Calculated properties

Task: estimate the DFT (LDA) result for SrAgIn (No. 189).
Answer: DOS within ~0.2 eV of E<sub>F</sub> 0.617 states/eV per atom

Task: estimate the optPBE-vdW result for Zr4SiN5 (R-3m) (at 2 GPa).
Answer: V/N 11.4 Å^3/atom

Task: estimate the AK13 result for C<sub>8</sub>H<sub>5</sub>NiS<sub>5</sub> (No. 4) (at 1.5 GPa).
Answer: magnetic moment 0.05 μB/atom

Q: What does DFT (r2SCAN) give for BaLuTe<sub>2</sub>Br (No. 123)?
A: The V/N is 36.9 Å^3/atom.

Q: What does r2SCAN+D3(BJ) give for HfZrPdS6 (P1) (+1% biaxial strain in the (010) plane)?
A: The average electron effective mass is 0.44 m₀.

Task: estimate the DFT (r2SCAN) result for MnNi2 (Cm).
Answer: DOS within ~0.2 eV of E<sub>F</sub> 0.849 states/eV per atom, degree of spin polarisation around E<sub>F</sub> -23.13 % and maximum site-projected spin moment 3.706 μB

Q: What does SevenNet-0 (machine-learned potential) give for Hf<sub>4</sub>C<sub>2</sub>AsSe (No. 187) ((0001) biaxial strain, ε = -0.75%)?
A: The ΔE vs. the undeformed cell is 1.348 meV/atom and the half-trace of the in-plane stress tensor (compression negative) is -1.812 GPa.

Q: What does Stillinger-Weber (force field) give for ZnS (P3m1)?
A: The V/N is 19.7 Å^3/atom.
Experiment gives ZnS (8-layer polytype, P63mc) a volume of 19.71 Å³/atom (diffraction).

Task: estimate the DFT (LDA) result for V<sub>3</sub>CrC<sub>4</sub> (No. 123) (remark: doubtful: it includes the strain energy of another functional's geometry).
Answer: formation energy -0.37 eV per atom

Task: estimate the hybrid DFT (HSE06) result for HfV2C2 (Immm).
Answer: DOS within ~0.2 eV of E<sub>F</sub> 0.243 states/eV per atom

Q: What does DFT (PBEsol) give for Mn<sub>4</sub>Fe<sub>4</sub>Co (No. 139)?
A: The length of lattice vector a is 8.333 Å, the cell length c is 2.770 Å, the mass density is 8.670 g/cc and the average nearest-neighbor distance is 2.387 Å.

Task: estimate the DFT (r2SCAN) result for LiNbO3-type TiMnO<sub>3</sub>.
Answer: V/N 10.7 Å^3/atom
In the lab, TiMnO3 (R-3) shows a volume of 10.89 Å³/atom (diffraction).

Q: What does HSE06+D3 give for InGa<sub>2</sub>TeSe<sub>2</sub> (No. 156)?
A: The calculated E<sub>g</sub> is 0.99 eV.

Task: estimate the SCAN+rVV10 result for NiPt<sub>3</sub>Si<sub>8</sub> (No. 221).
Answer: DOS within ~0.4 eV of E<sub>F</sub> 0.258 states/eV per atom

Q: What does DFT (PBEsol) give for CrPt<sub>6</sub>Tl (No. 123)?
A: The V/N is 15.4 Å^3/atom.

Task: estimate the WC result for Pt<sub>2</sub>Cu<sub>2</sub>Ga (No. 166) (remark: doubtful: it includes the strain energy of another functional's geometry).
Answer: formation energy -0.08 eV per atom

Task: estimate the SevenNet-l3i5 (machine-learned potential) result for Ba<sub>2</sub>NiO<sub>4</sub> (No. 227).
Answer: longitudinal sound speed in the polycrystalline material 4.652 km/s, v<sub>t</sub> (polycrystal) 2.259 km/s and Debye temperature from elastic constants 288.9 K

Q: What does SevenNet-l3i5 (machine-learned potential) give for Cu6ZnO8 (Fm-3m)?
A: The G<sub>H</sub> is 29.50 GPa, the Young's modulus (Voigt–Reuss–Hill average) is 82.73 GPa, the c<sub>11</sub> is 191.4 GPa, the c<sub>12</sub> is 116.2 GPa, the c<sub>44</sub> is 25.07 GPa and the isotropic Poisson ratio (VRH) is 0.402.

Task: estimate the DFT (PBEsol) result for CrMoCN (P3m1) (+2% biaxial strain in the (0001) plane, other dimensions held).
Answer: DOS within ~0.2 eV of E<sub>F</sub> 0.518 states/eV per atom, mean magnitude of the group velocity on the Fermi surface 3.922 10⁵ m/s, ΔE vs. the undeformed cell 17.47 meV/atom and half-trace of the in-plane stress tensor (compression negative) 15.00 GPa

Task: estimate the TASK result for β-SnS (No. 63) (-1.6% axial strain in the [010] direction).
Answer: threshold energy for strong absorption (10 per micrometer) 1.890 eV, reflectance at 589 nm 41.30 %, RI at 589 nm 4.371, extinction coefficient k at 589 nm 0.966, RI at 193 nm 1.331 and extinction coefficient k at 193 nm 2.097
In experiments on unstrained SnS (orthorhombic), the refractive index is 3.6 (single crystal, infrared, extrapolated to zero wavelength, excluding lattice and free-carrier parts, infrared reflection).

Task: estimate the MS-B86bl result for NdCu₂GeP (I4mm).
Answer: magnetic moment 0.66 μB/atom

Q: What does DFT (r2SCAN) give for InS (No. 58) (-3% axial strain in the [100] direction)?
A: The m<sub>h</sub>* (harmonic average over directions) is 0.475 m₀, the ΔE vs. the undeformed cell is 0.975 meV/atom and the axial stress under uniaxial loading (tensile positive) is -0.381 GPa.

Task: estimate the DFT (PBEsol) result for Ti<sub>2</sub>NbAl (No. 123) (at the lattice parameters of Ti<sub>2</sub>MoAl).
Answer: c<sub>13</sub> 113.2 GPa, c<sub>33</sub> 220.7 GPa, c<sub>44</sub> 73.46 GPa, isotropic Poisson ratio (VRH) 0.324, longitudinal sound speed in the polycrystalline material 6.398 km/s and v<sub>t</sub> (polycrystal) 3.263 km/s

Q: What does DFT (PBEsol) give for Zr<sub>2</sub>VN<sub>3</sub> (No. 71) (-0.5% axial strain in the [100] direction)?
A: The distance from Zr to its farthest first-shell neighbor is 2.270 Å and the average lateral strain is 0.136 %.